Calculated properties

Calculations on SrB2S4 [Cccm] with DFT (PBEsol) yield a θD from elastic constants of 373.9 K.
Calculations on Ti2V3C4 [C2/m] (at 4 GPa) with HISS yield a computed VBM–CBM gap of 0.00 eV.
Calculations on In2Ga4NP4As [P1] (-0.5% biaxial strain in the (100) plane) with DFT (PBEsol) yield a lowest ω_opt(Γ) (< 0 if imaginary) of 62.21 cm^-1.
Calculations on Ba2GaO3Cl [P4/nmm] with DFT (PBEsol) yield a harmonic mean of the directional hole effective masses of 1.711 m_e, a GH of 37.09 GPa, a Hill-averaged Young's modulus of 94.45 GPa, an elastic stiffness constant C11 of 125.7 GPa and an elastic stiffness constant C12 of 82.57 GPa.
With DFT (PBEsol), we obtain for Mg3Sc2Rh [P4/mmm] a computed VBM–CBM gap of 0.00 eV.
Calculations on GeC7 [P-43m] with DFT (r2SCAN) yield an average lattice thermal conductivity at 300 K of 128.8 W/(m·K) and a directionally averaged lattice thermal conductivity at 300 K without isotope scattering of 160.4 W/(m·K).
Calculations on pyrite-type SiO2 [Pa-3] (at 6 GPa) with DFT (PBEsol) yield a mean atomic volume of 7.2 Å³ per atom. In the lab, SiO2 (P3221) at ambient pressure shows a volume of 12.54 Å³/atom (diffraction).
With hybrid DFT (HSE06), we obtain for KGeSb [P3m1] a CBM effective mass of 0.08 m_e.
Calculations on Cu3Au-type TiIr3 ((001) plane strained biaxially by +2%, remaining dimensions unchanged) with hybrid DFT (HSE06) yield a computed VBM–CBM gap of 0.00 eV.
With DFT (r2SCAN), we obtain for In3Al2Sb5 [Imm2] a mean atomic volume of 32.7 Å³ per atom.
With AM05, we obtain for ordered In0.5Ga0.5BAs2 [Amm2] (fixed InGaB2P4 cell) a mean density of states in a window of roughly ±0.2 eV centred on EF of 0.043 states/eV per atom.
Calculations on NbRuIr2 [P4/mmm] with DFT (r2SCAN) yield an ab-plane electron-phonon resistivity at 300 K of 10.68 micro-ohm cm, a 300 K lattice-scattering resistivity along c of 9.250 micro-ohm cm, an electron-phonon coupling constant λ of 0.380 and a mean free path le of conduction electrons at 300 K of 10.40 nm.